Relaxed structures from a DFT study of interstitial B in Bi2Se3 (R-3m)

They can include metastable forms and reference structures, such as a clean host or a free molecule. Learned potentials proposed many of the starting structures, and made any amorphous part.

A periodic cell (BBi20Se30, charge -1), relaxed in DD-RSH-CAM with forces of up to 0.14 eV/Å left:
51
Lattice="-10.3616 3.5894 0 -4.1447 -4.7858 -9.76 -6.217 -5.9823 9.76" pbc="T T T"
Bi -12.47 -2.435 -7.853
Bi -8.356 -2.376 -7.844
Se -14.508 -3.611 -6.318
Se -10.416 -3.61 -6.314
Se -6.277 -3.577 -6.322
Se -12.545 -0.052 -6.284
Se -16.644 -4.827 -3.487
Se -12.514 -4.829 -3.488
Se -8.395 -4.835 -3.452
Se -6.274 -1.329 -3.503
Se -14.653 -1.205 -3.51
Se -10.393 -1.241 -3.483
Bi -14.582 -6.005 -1.953
Bi -6.281 -5.998 -1.962
Bi -12.48 -2.427 -1.951
Bi -4.225 -2.447 -1.973
Bi -10.357 1.167 -1.956
Bi -18.701 -6.005 -1.899
Bi -10.46 -5.969 -1.885
Bi -8.334 -2.423 -1.944
Se -16.627 -7.338 -0.135
Se -8.386 -7.249 -0.073
Se -10.559 -3.511 -0.102
Se -12.518 -7.195 0.012
Se -6.228 -3.651 0.009
Se -14.603 -3.595 -0.002
Se -8.278 -0.052 -0.031
Se -12.405 -0.016 -0.016
Se -4.152 -0.042 0.019
Bi -14.373 -1.137 1.77
Bi -10.43 -8.4 1.906
Bi -8.405 -4.894 1.924
Bi -16.749 -4.828 1.918
Bi -12.52 -4.791 1.9
Bi -10.308 -1.263 1.93
Bi -6.213 -1.253 1.908
Bi -2.063 -1.174 1.883
B -6.747 -6.282 2.944
Se -12.375 -2.378 3.411
Se -4.075 -2.372 3.392
Se -10.453 -6.013 3.459
Se -14.578 -5.939 3.454
Se -8.248 -2.478 3.464
Se -15.819 -1.974 4.074
Se -8.301 -7.205 6.296
Se -14.499 -3.702 6.309
Se -10.385 -3.616 6.289
Se -6.301 -3.553 6.371
Bi -12.465 -4.829 7.867
Bi -8.351 -4.793 7.852
Se -16.584 -2.41 9.72

A periodic cell (BBi20Se30, charge -3), relaxed in DD-RSH-CAM:
51
Lattice="-10.3616 3.5894 0 -4.1447 -4.7858 -9.76 -6.217 -5.9823 9.76" pbc="T T T"
Bi -12.514 -2.225 -8.031
Bi -8.241 -2.504 -7.8
Se -14.571 -3.49 -6.466
Se -6.047 -3.729 -6.443
Se -10.08 -3.718 -6.251
Se -12.254 0.003 -6.257
Se -10.363 -1.466 -3.619
Se -12.354 -4.88 -3.464
Se -8.263 -4.863 -3.462
Se -16.407 -4.686 -3.505
Se -14.432 -1.173 -3.506
Se -6.277 -1.196 -3.491
Bi -10.519 1.038 -2.14
Bi -14.558 -5.957 -1.989
Bi -6.162 -6.011 -1.973
Bi -12.437 -2.453 -1.965
Bi -8.314 -2.454 -1.973
Bi -10.37 -6.054 -1.876
Bi -4.223 -2.413 -1.938
Bi -18.738 -6.032 -1.478
Se -0.897 -0.484 -0.305
Se -8.45 0.042 -0.081
Se -4.332 0.015 -0.051
Se -12.324 -7.279 -0.024
Se -16.405 -7.209 0.035
Se -14.48 -3.614 -0.044
Se -10.352 -3.599 -0.013
Se -6.253 -3.561 -0.035
Se -12.577 -0.125 -0.047
Se -8.146 -7.046 0.055
B -20.014 -6.773 0.363
Bi -10.166 -8.561 1.78
Bi -12.371 -4.82 1.947
Bi -14.621 -1.238 1.873
Bi -10.441 -1.164 1.855
Bi -6.289 -1.152 1.924
Bi -16.503 -4.815 1.97
Bi -8.361 -4.749 2.008
Bi -2.312 -1.345 2.033
Se -12.515 -2.356 3.397
Se -14.415 -6.014 3.483
Se -6.271 -6.025 3.489
Se -4.469 -2.566 3.536
Se -8.405 -2.241 3.459
Se -10.366 -5.713 3.563
Se -8.465 -7.205 6.171
Se -10.676 -3.482 6.194
Se -6.223 -3.734 6.488
Se -14.71 -3.503 6.468
Bi -8.508 -4.722 7.686
Bi -12.556 -4.767 7.831

A periodic cell (BBi20Se30, charge -2, net moment 1 μB), relaxed in DD-RSH-CAM with forces of up to 0.16 eV/Å left:
51
Lattice="-10.3616 3.5894 0 -4.1447 -4.7858 -9.76 -6.217 -5.9823 9.76" pbc="T T T"
Bi -8.267 -2.456 -7.857
Bi -12.392 -2.402 -7.867
Se -10.371 -3.667 -6.358
Se -14.453 -3.577 -6.338
Se -6.154 -3.539 -6.34
Se -12.362 0.006 -6.341
Se -16.52 -4.809 -3.476
Se -12.391 -4.822 -3.471
Se -10.309 -1.3 -3.494
Se -14.507 -1.232 -3.508
Se -8.281 -4.833 -3.45
Se -6.285 -1.308 -3.364
Bi -18.59 -6.008 -1.967
Bi -10.33 1.212 -2
Bi -10.325 -6.021 -1.93
Bi -6.137 -6.014 -1.928
Bi -14.425 -5.943 -1.871
Bi -8.324 -2.474 -1.875
Bi -4.146 -2.465 -1.919
Bi -12.367 -2.405 -1.938
Se -8.247 -7.242 -0.085
Se -6.067 -3.595 -0.091
Se -12.344 0.009 -0.053
Se -16.556 -7.213 -0.04
Se -12.451 -7.244 -0.029
Se -10.408 -3.598 -0.023
Se -14.444 -3.539 0
Se -4.084 -0.063 -0.041
Se -8.215 0.005 -0.047
Bi -10.247 -8.261 1.89
Bi -8.252 -4.965 1.93
Bi -16.474 -4.852 1.922
Bi -12.187 -4.938 1.947
Bi -6.189 -1.284 1.88
Bi -14.399 -1.247 1.887
Bi -10.305 -1.213 1.883
Bi -2.009 -1.168 1.885
B -10.151 -6.055 2.794
Se -14.569 -6.127 3.426
Se -6.084 -6.041 3.444
Se -8.258 -2.488 3.409
Se -4.072 -2.358 3.414
Se -12.295 -2.327 3.399
Se -11.042 -5.644 4.425
Se -8.212 -7.182 6.243
Se -14.392 -3.633 6.257
Se -6.172 -3.608 6.269
Se -10.289 -3.498 6.39
Bi -8.226 -4.828 7.817
Bi -12.409 -4.814 7.892
Se -16.52 -2.487 9.641

A periodic cell (BBi20Se30, net moment 1 μB), relaxed in DD-RSH-CAM:
51
Lattice="-10.3616 3.5894 0 -4.1447 -4.7858 -9.76 -6.217 -5.9823 9.76" pbc="T T T"
Bi -12.475 -2.447 -7.855
Bi -8.346 -2.396 -7.843
Se -14.509 -3.609 -6.299
Se -10.41 -3.619 -6.322
Se -6.267 -3.58 -6.305
Se -12.516 -0.042 -6.314
Se -16.642 -4.83 -3.478
Se -12.505 -4.821 -3.49
Se -8.382 -4.827 -3.468
Se -6.265 -1.287 -3.5
Se -14.616 -1.217 -3.514
Se -10.404 -1.24 -3.483
Bi -14.573 -6.011 -1.952
Bi -6.282 -5.996 -1.966
Bi -12.495 -2.429 -1.96
Bi -8.333 -2.419 -1.952
Bi -4.22 -2.442 -1.978
Bi -10.363 1.168 -1.963
Bi -18.694 -6 -1.893
Bi -10.453 -5.96 -1.894
Se -16.625 -7.302 -0.091
Se -8.373 -7.233 -0.061
Se -10.513 -3.529 -0.076
Se -12.506 -7.196 0.003
Se -14.589 -3.594 -0.009
Se -6.243 -3.645 -0.009
Se -12.432 -0.017 -0.004
Se -8.299 -0.047 -0.022
Se -4.149 -0.044 0.016
Se -0.021 -0.024 -0.03
Bi -14.363 -1.116 1.739
Bi -10.439 -8.406 1.901
Bi -8.404 -4.889 1.894
Bi -16.734 -4.834 1.891
Bi -12.521 -4.797 1.888
Bi -6.224 -1.253 1.906
Bi -10.319 -1.249 1.928
Bi -2.062 -1.181 1.911
B -6.744 -6.282 2.971
Se -14.589 -5.952 3.43
Se -10.442 -6.007 3.44
Se -12.411 -2.378 3.397
Se -4.102 -2.383 3.405
Se -8.275 -2.478 3.451
Se -15.876 -2.006 4.132
Se -8.313 -7.206 6.288
Se -14.491 -3.701 6.331
Se -10.398 -3.626 6.295
Se -6.293 -3.55 6.367
Bi -12.44 -4.846 7.877
Bi -8.345 -4.8 7.85
